Simulation summary

ZnCu7 (Fm-3m) / PET-OMat-S (machine-learned potential) / bulk modulus B_0: 135 GPa
La₂Sb (P4/nmm) / r2SCAN+SOC / formation energy: -1.04 eV per atom; vs measured: La2Sb (I4/mmm): formation enthalpy -293.8 kJ/mol, or -1.015 eV/atom (300 K, direct-reaction isoperibol calorimetry)
Ga₂SeS (P3m1) / rVV10 (remark: without LO-TO splitting) / highest optical phonon frequency at Γ: 319 cm⁻¹; vs measured: GaSe0.5S0.5 (alloy, layered hexagonal, P63/mmc): highest zone-centre phonon 340 cm⁻¹ (Raman spectroscopy)
Ti2PtPdGa2 (P-6m2) / DFT (PBEsol) / ρλ figure of merit for c-axis transport: 4.822 10⁻¹⁶ Ω m²
Hg₃SnMg₂Se₃Te₃ (Cm), fixed Mg₂ZnHg₃Se₃Te₃ cell / TASK / calculated E_g^dir: 1.553 eV
LiBSe2 (I-42d) / BLYP / static dielectric constant: 8.3
Ti5Mo4Al (P4/mmm) / SCAN+rVV10 (remark: doubtful: it includes the strain energy of another functional's geometry) / formation energy: -0.16 eV per atom
CaSr3S4 (P4/mmm) / DFT-LDA / Debye temperature from elastic constants: 369.1 K
TaRhPtCu (F-43m) / r2SCAN+rVV10 / electronic density of states near the Fermi level (within about 0.2 eV): 0.691 states/eV per atom / mean carrier speed at the Fermi energy: 3.950 10⁵ m/s
WO₂ (I4/mmm) / HSE06 hybrid DFT / calculated energy band gap: 0.00 eV
BaMgOPo (P63mc), +1% biaxial strain in the (0001) plane / HISS+SOC / calculated E_g^dir: 2.106 eV / elastic strain energy: 1.535 meV/atom / average of the two in-plane principal stresses (tension taken as positive): 0.852 GPa
ScBr₂I (Cmcm) / DFT (PBEsol) / Debye temperature from elastic constants: 134.5 K
SnCu₂MgTe₄ (I4̄2m) / PET-OMAD-S (machine-learned potential) / bulk modulus B_0: 46 GPa
Na₃HF₂ (P3̄m1) / RPA@r2SCAN / formation energy: -2.08 eV per atom
Cs2IrClBr5 (I4mm) / r2SCAN meta-GGA / magnetization M: 0.11 μB/atom
Ga₂NiFe₅ (I4/mmm) / optB86b-vdW / electronic density of states near the Fermi level (within about 0.2 eV): 0.720 states/eV per atom / spin polarization around the Fermi energy: -50.03 % / max. atomic spin moment m_s: 2.389 μ_B